Formula & Symmetry & System & Functional & Remark & Result & measured \\
\hline
stannite copper cadmium tin selenide & I$\bar{4}$2m & P$_\text{Se}$, 1-in-16 replacement & r²SCAN & - & substitutional energy 0.98 eV & - \\
triclinic RbBi$_2$Br$_7$ (100) surface & P$\bar{1}$ & t$_{film}$ = 14.7 Å & HSE06 & doubtful: it includes the strain energy of another functional's geometry & surface energy γ 0.13 J/m2 & - \\
Cd1 I4 Pb1 & No. 12 & substitutional Al impurity at the Cd site, 1 out of 6 & r2SCAN+rVV10 & - & substitutional energy 1.27 eV & - \\
Ga2SeS & - & sheet & LDA & - & electron affinity 4.00 eV & - \\
orthorhombic TaNi$_2$ & Fmmm & - & HISS & - & volume per atom 12.7 A^3/atom & TaNi2 (I4/mmm): volume 13.11 Å³/atom (diffraction) \\
orthorhombic HfNb$_2$VO$_8$ & Cmmm & Cl$_\text{O}$ (next to 1 Hf and 2 Nb), 1-in-16 replacement & HSE06 & - & total magnetic moment per cell 5 μB; max. atomic spin moment m$_s$ 1.972 μB & - \\
Sc2InS & R3m & (11-20) surface, 7.0 Å film & GGA-PBEsol & - & D(E) averaged from about 0.2 eV below to about 0.2 eV above E$_F$ 0.820 states/eV per atom & - \\
CaOCl & - & Vac$_\text{O}^{0}$ in a sheet, 24-atom supercell & GGA-PBEsol & - & ionization energy 7.43 eV & - \\